Calculated properties

formula  space group  case  theory  remark  highest-frequency Γ mode without LO–TO splitting [cm^-1]  expt.
Ga7N6As  R3m  -  PET-OMAD-S (machine-learned potential)  without LO-TO splitting  683  -
rock-salt RbBr  -  +3% biaxial strain in the (110) plane, other dimensions held  DFT (PBEsol)  without LO-TO splitting  80  RbBr (Fm-3m): highest zone-centre phonon 88 cm⁻¹ (film, far-infrared transmission)
CaTlBi  F-43m  -  r2SCAN meta-GGA  without LO-TO splitting  118  -
SiGe2C  P-4m2  +1.5% uniaxial strain along [100], other dimensions held  DFT (PBE)  without LO-TO splitting  544  -
TaVMoO8  Cm  -  MACE-MPA-0 (machine-learned potential)  without LO-TO splitting  899  -
Pb3Hg3S2Se4  P4mm  -  PET-MAD-S 1.6 (machine-learned potential)  without LO-TO splitting  239  -
Cd3ZnSe2Te2  P3m1  -4.5% uniaxial strain along [0001]  DFT (PBEsol)  without LO-TO splitting  235  -
NiAl  P213  on the lattice of PtAl  PET-OMAD-S (machine-learned potential)  without LO-TO splitting  282  -
GeSe  -  atomically thin sheet  optB88-vdW  without LO-TO splitting  269  -
hexagonal LaCl3  P63/m  -  DFT (PBE)  without LO-TO splitting  241  highest zone-centre phonon 217 cm⁻¹ (Raman scattering)
Li2TiMoO4  P-6m2  -  SevenNet-l3i5 (machine-learned potential)  without LO-TO splitting  746  -
Ti2SiGe  P-6m2  -0.8% biaxial strain in the (0001) plane  DFT (PBEsol)  without LO-TO splitting  414  -
Mg2GeSiO6  R3  -  SevenNet-0+D3(BJ) (machine-learned potential)  without LO-TO splitting  743  -
ZnAl2  P-3m1  -3% biaxial strain in the (0001) plane, other dimensions held  PET-OMAD-S (machine-learned potential)  without LO-TO splitting  304  -
Y6InAlN8  C2/m  +1.5% uniaxial strain along [100]  DFT (PBEsol)  without LO-TO splitting  596  -
AgInAsCl  P3m1  -  r2SCAN meta-GGA  without LO-TO splitting  236  -
zinc-blende CuCl  F-43m  +1.5% biaxial strain in the (110) plane  CHGNet 0.3.0+D3(BJ) (machine-learned potential)  without LO-TO splitting  150  unstrained CuCl (F-43m): highest zone-centre phonon 166 cm⁻¹ (4.2 K, inelastic neutron scattering)
TiAu2  I4/mmm  +0.8% biaxial strain in the (001) plane  DFT (PBEsol)  without LO-TO splitting  228  -
Sc2Ge2Te5  P-3m1  -3% biaxial strain in the (0001) plane  rVV10  without LO-TO splitting  244  -
Ge  -  sheet  RPBE  without LO-TO splitting  293  -
Zr2SeS  Imm2  -  GFN1-xTB (tight binding)  without LO-TO splitting  211  -
NiAs-type PtBi  -  -  MACE-MPA-0 (machine-learned potential)  without LO-TO splitting  139  -
BaSrZr2O6  Amm2  -  SevenNet-l3i5 (machine-learned potential)  without LO-TO splitting  723  -
La2PbSnO6  P4/mmm  -  MACE-MPA-0 (machine-learned potential)  without LO-TO splitting  624  -